## Ba1 O6 Pb1 Zr2 (#25), biaxially strained by +3% in the (001) plane
DFT-LDA results
theoretical E_gap: 3.11 eV

## Fe1 Mn1 S1 Se1, free-standing 2D crystal, uniaxial strain of +1.2% in the sheet plane, transverse to the shortest primitive vector
DFT (PBEsol) results
remark: doubtful
cell parameter a: 3.583 angstrom
b-axis length: 3.744 angstrom
nearest-neighbor distance averaged over all atoms: 2.239 angstrom
vertical distance between the top and bottom atoms: 2.698 angstrom
shortest S–neighbor distance in the first coordination shell: 2.197 angstrom
longest S bond length in the first coordination shell: 2.209 angstrom

## Co2 Fe1 Pt3 (#47)
MACE-MPA-0 (machine-learned potential) results
average volume per atom: 13.7 Å³/atom

## Al2Pd3 (Fmmm)
r2SCAN meta-GGA results
E_f: -0.86 eV per atom

## Pb1 Sb2 Sn1 (#187)
DFT-LDA results
average volume per atom: 34.9 Å³/atom

## Ge3 Si5 Ta2 W2 (#6)
DFT (PBEsol) results
D(E) averaged from about 0.4 eV below to about 0.4 eV above EF: 0.251 states/eV per atom

## Cl8 I3 Sb1 (#2), under uniaxial strain of +1% in the [100] direction
PBE+D3(BJ) results
cell parameter a: 7.178 angstrom
b-axis length: 7.109 angstrom
unit-cell parameter c: 7.692 angstrom
density: 3.385 g/cm³
nearest-neighbor distance averaged over all atoms: 2.448 angstrom
shortest I–neighbor distance in the first coordination shell: 2.386 angstrom
expt.: Cl8 I3 Sb1 (P-1): a = 7.09 Å (single crystal, single-crystal X-ray diffraction, on the paper's own axes)

## Nb1 O4 Ti1 (#65), +3% strain along the [001] axis, no transverse cell relaxation
DFT (PBEsol) results
D(E) averaged from about 0.2 eV below to about 0.2 eV above EF: 0.657 states/eV per atom

## Mg1 O2 Sn1 (#31), keeping the MgZnO2 lattice
r2SCAN+rVV10 results
theoretical E_gap: 0.92 eV

## Mo1 Se2 Te2 W1 (#187)
PBE+D3(BJ) results
average volume per atom: 21.9 Å³/atom

## Al3 Ni1 Ru2 (#47), under uniaxial strain of +0.75% in the [100] direction
DFT (PBEsol) results
theoretical E_gap: 0.00 eV

## Cd1 Se1 Te1 Zn1 (#6), biaxially strained by -2% in the (001) plane
PBEsol+D3 results
me*: 0.07 mₑ

## B1 Ga1 N1 P1 (#156), under 5 GPa pressure
DFT (PBE) results
c33: 457.8 GPa
c44: 85.02 GPa

## C2 Hf1 Si1 (#186)
LAK results
me*: 0.56 mₑ

## Hf1 O4 Sn1 (#88), keeping the SnGeO4 lattice
revTPSS results
me*: 0.38 mₑ

## W2GeSi3 (Amm2), +0.8% biaxial strain in the (001) plane
PW91 results
D(E) averaged from about 0.2 eV below to about 0.2 eV above EF: 0.118 states/eV per atom